Simulation summary

compound & space group & case & lab value & theory & volume [Å³/atom] \\
\hline
hexagonal MoP & P6$_3$/mmc, #194 & under 10 GPa pressure & MoP (P-6m2) at ambient pressure: volume 14.35 Å³/atom (diffraction) & r2SCAN & 13.9 \\
trigonal Co$_3$Cu & P$\bar{3}$m1, #164 & biaxially strained by -1.5% in the (11$\bar{2}$0) plane & - & PBEsol & 10.4 \\
MnSb & P63/mmc & started as P63/mmc & volume 21.57 Å³/atom (diffraction) & PBEsol & 18.8 \\
cubic Ba$_2$ZnWO$_6$ & Fm$\bar{3}$m, #225 & -1.2% axial strain in the [110] direction & unstrained Ba2ZnWO6 (Fm-3m): volume 13.37 Å³/atom (diffraction) & PBEsol & 13.2 \\
monoclinic TaNbO$_5$ & Pm, #6 & - & - & PBEsol & 13.8 \\
tetragonal Ba$_2$BiNbO$_6$ & P4/mmm, #123 & under 6 GPa pressure & - & WC & 15.1 \\
trigonal LaYO$_3$ & P3m1, #156 & +1.5% axial strain in the [0001] direction & - & PBEsol & 14.7 \\
orthorhombic Ti$_2$Pt$_2$GeSi & Pmn2$_1$, #31 & -0.5% axial strain in the [010] direction & - & MACE-MPA-0 (machine-learned potential) & 15.4 \\
monoclinic Na$_3$VS$_2$O$_9$ & P2$_1$/m, #11 & - & - & PBE+U & 12.8 \\
rhombohedral HfTi$_3$NbN$_5$ & R3m, #160 & biaxially strained by -0.5% in the (0001) plane & - & PBE & 10.2 \\
hexagonal ordered GaSe$_{0.5}$S$_{0.5}$ & P6$_3$mc, #186 & - & - & PBEsol+D3 & 22.5 \\
Cd2ZnSeTe2 & Imm2 & +1% biaxial strain in the (100) plane & - & PBEsol & 30.4 \\
KZn₂Ga & F4̄3m & - & - & rVV10 & 23.1 \\
hexagonal NaGaSeTe & P$\bar{6}$m2, #187 & - & - & LDA & 29.2 \\
monoclinic ordered W$_{0.25}$Mo$_{0.75}$O$_3$ & Pm, #6 & - & - & rVV10 & 12.9 \\
cubic Ca$_2$FeCoO$_6$ & Fm$\bar{3}$m, #225 & - & - & PBEsol & 10.2 \\